DFT results

With r²SCAN, we obtain for In₂Al₂Si₃O₁₀ (space group No. 43) a heat of formation of -2.71 eV/atom.
Calculations on ScTcAl2 (space group Fm-3m) with r²SCAN yield a heat of formation of -0.41 eV/atom.
Measurements on CsBF4 (Pnma) find a formation enthalpy of -1888 kJ/mol (298.15 K, National Bureau of Standards critical evaluation of thermochemical measurements). Calculations on CsBF4 (space group F-43m) with LDA yield a heat of formation of -3.23 eV/atom.
Calculations on CsLiHgS₂ (space group No. 156) with r2SCAN+rVV10 yield a heat of formation of -1.00 eV/atom.
Calculations on Y₂Ga₃Ge₃ (space group No. 38) with r2SCAN+rVV10 yield a heat of formation of -0.47 eV/atom.
Calculations on ThHf3O8 (space group P-42m) with r²SCAN yield a heat of formation of -3.80 eV/atom.
With r²SCAN, we obtain for CsNbS₂ (space group No. 194) a heat of formation of -1.27 eV/atom.
With r²SCAN, we obtain for K₂MgIn₆ (space group No. 164) a heat of formation of -0.17 eV/atom.
Calculations on Bi2InTe4I (space group C2/m) with r²SCAN yield a heat of formation of -0.33 eV/atom.
Calculations on Mg₂InGa (space group No. 123) with r²SCAN yield a heat of formation of -0.11 eV/atom.
Experiment gives NH4NO2 (solid) a formation enthalpy of -256.5 kJ/mol (298 K). With HSE06+D3, we obtain for NH₄NO₂ (space group No. 44) a heat of formation of -0.43 eV/atom.
With r²SCAN, we obtain for AuZnIn (space group No. 216) a heat of formation of -0.23 eV/atom.
With vdW-DF3-opt2, we obtain for TlNbTe₂ (space group No. 160) a heat of formation of -0.38 eV/atom.
Calculations on TaOF₃ (space group No. 63) with HSE yield a heat of formation of -3.26 eV/atom.
Measurements on AgI (iodargyrite, P63mc) find a formation enthalpy of -61.8 kJ/mol, or -0.32 eV/atom (298 K). Calculations on AgI (space group No. 7) with r2SCAN+D4 yield a heat of formation of -0.24 eV/atom.
Calculations on SrPtHg₈ (space group No. 123) with r²SCAN yield a heat of formation of -0.16 eV/atom.